First-principles data

DFT (r2SCAN) gives Ru6Ir intermetallic in #164 (+1.6% isotropic strain within the (10-10) plane) a volume per atom of 14.0 Å³/atom.
DFT-PBE predicts that AlAsIn4P4 in #8 has a volume per atom of 25.8 Å³/atom.
DFT-PBEsol predicts that the cobalt platinum nickel silicide CoPt2Ni3Si6 in #99 (-0.5% isotropic strain within the (001) plane) has a volume per atom of 12.3 Å³/atom.
LAK gives S3SeTeZn5 in #44 (-0.5% isotropic strain within the (001) plane) a volume per atom of 22.7 Å³/atom.
PET-OMat-S (machine-learned potential) predicts that skutterudite CeFe4P12 has a volume per atom of 13.9 Å³/atom.
DFT-PBEsol gives the tantalum vanadium sulfide TaVS5 in #38 a volume per atom of 23.2 Å³/atom.
DFT (r2SCAN) gives MgAuGa in P-62m (-2% biaxial strain in the (11-20) plane) a volume per atom of 17.3 Å³/atom. When unstrained MgAuGa (P-62m) is measured, the volume is 17.62 Å³/atom (296 K, diffraction).
DFT (r2SCAN) gives the lead hafnium zirconium oxide Pb2HfZrO6 in #123 (external pressure of 5 GPa) a volume per atom of 13.7 Å³/atom.
DFT-PBE gives CDyMn2P in #63 a volume per atom of 13.0 Å³/atom.
DFT (r2SCAN) predicts that HgSeTeZn in #160 has a volume per atom of 28.9 Å³/atom.
DFT-PBE predicts that AgCu11Al4 intermetallic in #115 (+1.5% isotropic strain within the (001) plane) has a volume per atom of 13.1 Å³/atom.
DFT (r2SCAN) predicts that AsMg2RbSe in #119 has a volume per atom of 32.0 Å³/atom.
DFT-PBE predicts that CrFePt3Ni3 intermetallic in #115 has a volume per atom of 13.2 Å³/atom.
rigid-ion Morse (force field) predicts that the zirconium titanium oxide Zr2TiO6 in #164 (external pressure of 12 GPa) has a volume per atom of 10.3 Å³/atom.
PET-OMat-S (machine-learned potential) gives CaCo2CO in Fmmm (at 8 GPa) (remark: doubtful: it relaxed to a cell whose proportions differ from the given one's by over 8%) a volume per atom of 12.6 Å³/atom.
EAM (force field) gives WPtPd intermetallic in #44 (-2.4% isotropic strain within the (001) plane) a volume per atom of 15.8 Å³/atom.
GFN1-xTB (tight binding) gives CoNiSi4 in P4/mmm (-2% biaxial strain in the (001) plane) a volume per atom of 14.1 Å³/atom.
PBE+D3(BJ) gives MgCu2 in I4/mmm (+1.5% uniaxial strain along [100]) a volume per atom of 13.5 Å³/atom. Measurements on unstrained MgCu2 (Fd-3m) find a volume of 14.42 Å³/atom (diffraction).
PET-OMat-S (machine-learned potential) gives ScGa3N4 in P-6m2 (at 6 GPa) a volume per atom of 11.6 Å³/atom.
DFT-PBEsol gives rock-salt scandium phosphide (external pressure of 8 GPa) a volume per atom of 16.9 Å³/atom. When ScP (Fm-3m) at ambient pressure is measured, the volume is 18.74 Å³/atom (diffraction).
PBE+D3(BJ) gives Re4S5Se3 in #156 a volume per atom of 17.6 Å³/atom.
PBE+D3(BJ) gives AlAsS2Se2 in P-4 a volume per atom of 26.0 Å³/atom.
DFT (r2SCAN) gives Mo2GaC MAX phase in P63/mmc (+2.4% biaxial strain in the (0001) plane) a volume per atom of 13.5 Å³/atom.
MACE-MPA-0 (machine-learned potential) gives the vanadium tungsten oxide VWO5 in #38 a volume per atom of 13.4 Å³/atom.
GFN1-xTB (tight binding) predicts that B2NP in R3m (+1.6% uniaxial strain along [0001]) has a volume per atom of 9.1 Å³/atom.
DFT-PBEsol predicts that the hafnium zirconium oxide Hf2ZrO6 in #139 (external pressure of 8 GPa) has a volume per atom of 10.4 Å³/atom.
MACE-MPA-0 (machine-learned potential) predicts that the iron cobalt nickel boride FeCoNi2B4 in #25 (20% unlike-species pairs, Pmm2 ordering) has a volume per atom of 7.9 Å³/atom.
RPBE predicts that BaIn2 in P4/nmm has a volume per atom of 37.0 Å³/atom.
DFT-PBE predicts that AuAg2Bi intermetallic in #187 has a volume per atom of 21.9 Å³/atom.
DFT-PBEsol gives CuCl in I41/amd (+1.6% uniaxial strain along [100]) a volume per atom of 20.3 Å³/atom. When unstrained CuCl (P63mc) is measured, the volume is 21.25 Å³/atom (diffraction).
DFT (r2SCAN) predicts that cubic lead zirconate in #221 has a volume per atom of 14.4 Å³/atom. When PbZrO3 (Pbam) is measured, the volume is 14.25 Å³/atom (300 K, diffraction).
PET-OMAD-S (machine-learned potential) predicts that the scandium magnesium germanide ScMgGe in #194 has a volume per atom of 18.5 Å³/atom.